{"compound": "Freon 12", "space_group": "Fdd2, No. 43", "system": "at 2 gigapascals", "method": "r2SCAN+D3(BJ)", "remark": "doubtful: two programs disagree under rev-vdW-DF2", "hole mass (harmonic mean over directions) [m_e]": 5.946}
{"compound": "Al5 Co3 Ge1 Ni3", "space_group": "Cmm2, No. 35", "method": "MACE-MPA-0 (machine-learned potential)", "formation energy [eV per atom]": -0.54}
{"compound": "ordered HgSe0.8Te0.2", "space_group": "R3m, No. 160", "system": "-1.5% (0001) biaxial strain", "method": "Stillinger-Weber (force field)", "energy relative to the unstrained cell [meV/atom]": 3.172, "mean in-plane stress, positive in tension [GPa]": -1.164}
{"compound": "Ba1 Eu1 Ir1 Zn6", "space_group": "P3m1, No. 156", "method": "r2SCAN", "net magnetic moment [μB per atom]": 0.80}
{"compound": "Cd1 Cl6 Cs1 Ir1", "space_group": "P312, No. 149", "method": "SevenNet-l3i5+D3(BJ) (machine-learned potential)", "volume [Å³ per atom]": 30.7}
{"compound": "Sn1 Zr2", "space_group": "I4/mmm, No. 139", "method": "r2SCAN", "volume [Å³ per atom]": 22.8}
{"compound": "AlB2-type zirconium boride", "system": "[1-100] axis strained uniaxially by -3%", "method": "PET-OMat-S (machine-learned potential)", "volume [Å³ per atom]": 10.1, "experiment": "unstrained ZrB2 (P6/mmm): volume = 10.18 Å³/atom (diffraction)"}
{"compound": "Pt2 Sn1 Y1", "space_group": "P63/mmc, No. 194", "system": "[1-100] axis strained uniaxially by +1.5%", "method": "r2SCAN", "density of states within about 0.2 eV of the Fermi level [states/eV per atom]": 0.420, "energy relative to the unstrained cell [meV/atom]": 2.091, "uniaxial stress, positive in tension [GPa]": 2.209}
{"compound": "La4 Pd3 Rh1", "space_group": "P-1, No. 2", "system": "ordered P1 structure with 50% unlike-atom pairs", "method": "r2SCAN", "formation energy [eV per atom]": -0.85}
{"compound": "Al2 La1 O6 Sc1", "space_group": "P-3m1, No. 164", "method": "PBEsol", "onset of strong absorption (10 per μm) [eV]": 4.199, "reflectance at 589 nm [%]": 13.33, "refractive index at 589 nm": 2.150, "extinction coefficient at 589 nm": 0.000, "refractive index at 193 nm": 2.519, "extinction coefficient at 193 nm": 1.009}
{"compound": "Pd2 Pt1 Zn6", "space_group": "C2/m, No. 12", "system": "-1.5% (001) biaxial strain", "method": "SevenNet-l3i5 (machine-learned potential)", "volume [Å³ per atom]": 14.5}
{"compound": "AgHgF3", "space_group": "Pm-3m", "method": "r2SCAN+SOC", "density of states within about 0.2 eV of the Fermi level [states/eV per atom]": 0.142}
{"compound": "Ti2VMoC4", "space_group": "C2/m", "method": "HSE06", "volume [Å³ per atom]": 9.6}
{"compound": "Ru3Ge", "space_group": "P63/mmc", "method": "r2SCAN", "volume [Å³ per atom]": 13.7}
{"compound": "WAl4", "space_group": "I4/m", "method": "HSE06", "formation energy [eV per atom]": -0.13}
{"compound": "PdAgCuO4", "space_group": "Imma", "method": "r2SCAN", "density of states within about 0.4 eV of the Fermi level [states/eV per atom]": 0.434}